Calculated properties

Q: What does PBE0@PBE give for sinoite (Si2N2O) (under biaxial strain of -1.2% in the (010) plane)?
A: The calculated band gap is 7.47 eV.

In experiments on Co (P63/mmc), the volume is 11.08 Å³/atom (diffraction).
Task: estimate the PBEsol result for hcp Co.
Answer: volume 10.3 Å³ per atom

Q: What does HSE06 give for ScTaO4 in P-4m2?
A: The calculated band gap is 4.06 eV.

Q: What does PBEsol give for PtNi3PbSi in P3m1?
A: The density is 11.92 g/cm³, the mean distance to the nearest neighbour is 2.419 Å, the lattice constant a is 4.075 Å, the lattice constant c is 11.75 Å and the mean distance from the Pb site to its first shell of neighbours is 2.755 Å.

Task: estimate the BLYP result for Co2NiSi6 in I4/mmm (uniaxial strain ε = -2% along [100]).
Answer: density of states within about 0.2 eV of the Fermi level 0.263 states/eV per atom

Q: What does PBE+D3(BJ) give for Al3As2Sb in I-4m2 (uniaxial strain ε = +1.5% along [001])?
A: The hole mass (harmonic mean over directions) is 0.209 m_e.

Q: What does LDA give for PdCrO2 in C2/m (+3% uniaxial strain along [010]) (remark: doubtful: the average over energy may be far from the value at the Fermi level itself, and can even change the other way)?
A: The density of states within about 0.4 eV of the Fermi level is 0.377 states/eV per atom.

Q: What does HSE06+D3(BJ) give for Cd3Hg2S3Se2 in R3m (-1.5% biaxial (0001) strain at constant perpendicular cell length)?
A: The calculated band gap is 0.66 eV.

Q: What does HSE06@PBE give for WMo3Se2Te6 in P3m1?
A: The calculated smallest direct gap is 1.351 eV.

Q: What does r2SCAN+D3(BJ) give for ZnSiCl6 in R-3 (remark: doubtful: it includes the strain energy of another functional's geometry)?
A: The formation energy is -1.17 eV per atom.

Q: What does PET-OMat-S (machine-learned potential) give for CoAg3Cu2Sn6 in P-3m1 (uniaxial strain ε = +3% along [11-20])?
A: The energy relative to the unstrained cell is 1.311 meV/atom and the uniaxial stress, positive in tension is 0.756 GPa.

Q: What does r²SCAN give for a 2D sheet of WS2?
A: The calculated band gap is 1.90 eV.